DFT results

At the GGA-PBE level, Ce1 Si1 (Pnma) shows a mean atomic volume of 23.3 A^3/atom. Measurements on it find a volume of 24.42 Å³/atom (diffraction).

At the r²SCAN level, Ga3 In3 La1 Li1 (P-4m2) shows a mean atomic volume of 22.1 A^3/atom.

At the GGA-PBEsol level, Br3 Cl1 Na4 (Pm-3m) shows an E_mix (ref. NaCl and NaBr, both Fm-3m) of 8.267 meV atom⁻¹.

According to GGA-PBEsol, Ge3Si5 (P3m1) has a lattice parameter a of 3.893 Å and a c of 12.85 Å.

At the r²SCAN level, Al substituting for Si (Al_Si) in Ge1 N6 Si2 Zn3 (P31m) (sublattice concentration 1/6) shows a lattice parameter a of 5.351 Å, a c of 5.251 Å, a ⟨d⟩ from the doped site to its 4 NNs of 1.916 Å and a lattice volume change on a per-atom basis of 0.309 %.

According to revPBE+D3(BJ), the (001) surface of diamond-cubic Ge (Fd-3m) (5.7 Å film, hydrogen-capped) has an ionization energy of 4.99 eV.

According to PW91, Mn substituting for Cd (Mn_Cd) in wurtzite CdTe (P63mc) (biaxial ε_∥ = +1.6% on (0001), 5.56% Mn) has a net spin magnetisation per cell of 5 Bohr magnetons and a maximum local spin moment of 4.383 Bohr magnetons.

According to SevenNet-l3i5+D3(BJ) (machine-learned potential), SnGe2O6 (C2) has a VRH shear modulus G of 15.06 GPa, a polycrystalline Young's modulus (Hill) of 39.11 GPa, a Γ-point frequency of the computational cell's topmost phonon branch of 834.9 cm⁻¹, an E_mix (ref. GeO2 and SnO2, both P3221) of -7.701 meV atom⁻¹, a ν_VRH of 0.299 and a longitudinal wave velocity of the polycrystalline aggregate of 3.408 km s⁻¹.